Calculations on trigonal AuTlAsCl (P3m1) with rev-vdW-DF2 yield a mean atomic volume of 31.3 Å³/atom. With DFT-PBE, we obtain for V6SnSb (Pm-3) (+2% biaxial strain in the (110) plane) a calculated band-gap energy of 0.00 eV. Calculations on Mn6FeNi (Pm-3) with PET-OMat-S (machine-learned potential) yield a mean atomic volume of 10.8 Å³/atom. Calculations on monoclinic Cu2CdSnO4 (C2/m) (+2% biaxial strain in the (001) plane) with PBE+D3(BJ) yield an E(ε) − E(0) of 7.206 meV/atom and a mean biaxial stress (tension positive) of 3.957 GPa. With PW91, we obtain for Mn2ReCSn (P4/mmm) a DOS near EF (about ±0.2 eV) of 0.625 states/eV per atom, a spin polarisation of the electronic states near the Fermi level of -16.26 % and a largest single-site spin moment (m_max) of 1.477 Bohr magnetons. With vdW-DF-C09, we obtain for tetragonal Fe4Co (I4/mmm) a calculated band-gap energy of 0.00 eV. With DFT-r2SCAN, we obtain for TaMoCN (P3m1) a formation energy per atom of -0.52 eV/atom. Calculations on CuAu-ordered Ga2PAs with DFT-PBEsol (remark: doubtful) yield a static k value of 14.3. Calculations on monoclinic In3GaSbAs3 (Pm) (-1.5% biaxial strain in the (001) plane) with DFT-PBE yield a longest As–X distance (X = first-shell neighbor) of 2.753 Å and a strain component in the direction normal to (001) of 1.056 %. Calculations on FeCo2Pd4 (R-3m) with EAM (force field) yield a stiffness matrix element C44 of 52.21 GPa. With MACE-MPA-0 (machine-learned potential), we obtain for cubic disodium oxide (Pn-3m) (at 2 GPa) a mean atomic volume of 19.9 Å³/atom. Measurements on Na2O (Fm-3m) at ambient pressure find a volume of 14.25 Å³/atom (diffraction). Calculations on tetragonal SnHg3Se3Te (P4mm) with rev-vdW-DF2 yield a mean atomic volume of 25.8 Å³/atom. With DFT-PBEsol, we obtain for L21 CrFe2Si a magnetic moment of 0.50 μB/atom. In experiments on it, the saturation moment per atom is 0.525 μB (polycrystal, 5 K, SQUID magnetometry). Calculations on CaAu2Cd (Fm-3m) with optB88-vdW yield a mean atomic volume of 21.5 Å³/atom. Calculations on rhombohedral Mo6Al7 (R-3m) with EAM (force field) (remark: doubtful: it relaxed to a cell whose proportions differ from the given one's by over 8%) yield a Hill-averaged shear modulus GH of 68.03 GPa, an E_VRH of 179.5 GPa, a stiffness matrix element C11 of 268.7 GPa, a stiffness matrix element C12 of 127.5 GPa, a stiffness matrix element C13 of 109.4 GPa and a stiffness matrix element C33 of 264.2 GPa. Calculations on trigonal BaSrMg4Sb4 (P-3m1) with DFT-PBE yield a calculated lowest direct bandgap of 1.375 eV. With DFT-PBEsol, we obtain for YAlO3 (R-3c) (remark: doubtful: the cell is unstable against strain in DFT) an E_VRH of 296.6 GPa, a ν (Hill average) of 0.254, a longitudinal acoustic velocity (polycrystalline average) of 8.170 km/s, a transverse elastic wave velocity in the polycrystal of 4.689 km/s and an elastic Debye temperature θD of 716.9 K. In the lab, YAlO3 (perovskite structure, Pnma) shows a longitudinal speed of sound of 8.12 km/s (polycrystal) and a transverse speed of sound of 4.57 km/s (polycrystal). With PBE0@PBE, we obtain for RbCaInP2 (P-4m2) a calculated lowest direct bandgap of 2.312 eV. Calculations on sillimanite (Al2SiO5) (Pnma) with rSCAN yield a mh* (harmonic average over directions) of 2.507 m_0. Calculations on hawleyite (cadmium sulphide) with DFT (LDA) yield a bulk modulus K of 64 GPa. When CdS (wurtzite, P63mc) is measured, the bulk modulus is 62 GPa (298 K). Calculations on a freestanding sheet of MoWTe4 with DFT-PBEsol yield an ionization energy of 4.85 eV. With DFT-PBE, we obtain for orthorhombic AuIn3PAs3 (Amm2) (on the lattice of GaIn3PAs3) a nearest-neighbor distance averaged over all atoms of 2.552 Å and an average of the 4 shortest interatomic distances from the Au site of 2.532 Å. With PW91, we obtain for orthorhombic Mg14WGa (Amm2) a DOS near EF (about ±0.4 eV) of 0.534 states/eV per atom. Calculations on a sheet of PtPdS4 with rev-vdW-DF2 (remark: doubtful) yield a mh* (harmonic average over directions) of 1.089 m_0.